Crystal  Symmetry  System  lab value  Functional  Remark  Result
monoclinic WMoO<sub>6</sub>  Pc, No. 7  Cl dopant on an O site (Cl<sub>O</sub>) (site 3 of 6), doped with 8.33% chlorine  -  r²SCANh  doubtful: the moment doesn't fit the electron count, so bands are partly filled on this k-mesh  theoretical largest eigenvalue gap in the neighborhood of the Fermi level 0.271 eV; theoretical energy gap between occupied and unoccupied states 0.000 eV; net spin magnetisation per cell 0.556 μB; maximum local spin moment 0.394 μB
GaAlO3  Cc  -  GaAlO3 (alloy, R-3c): band gap 6.45 eV (film, XPS energy-loss onset)  HSE06@PBE  -  theoretical largest eigenvalue gap in the neighborhood of the Fermi level 5.230 eV; theoretical energy gap between occupied and unoccupied states 5.230 eV
4H-silicon carbide  -  -  band gap 3.2 eV (4H, 298 K)  HSE06@PBE  -  theoretical largest eigenvalue gap in the neighborhood of the Fermi level 3.172 eV; theoretical energy gap between occupied and unoccupied states 3.172 eV
rhombohedral Ga<sub>3</sub>Al<sub>2</sub>N<sub>5</sub>  R3m, No. 160  -  Al0.4Ga0.6N (alloy, wurtzite, P63mc): band gap 4.22 eV (film, 295 K, optical transmission)  HSEsol  -  theoretical largest eigenvalue gap in the neighborhood of the Fermi level 3.620 eV; theoretical energy gap between occupied and unoccupied states 3.620 eV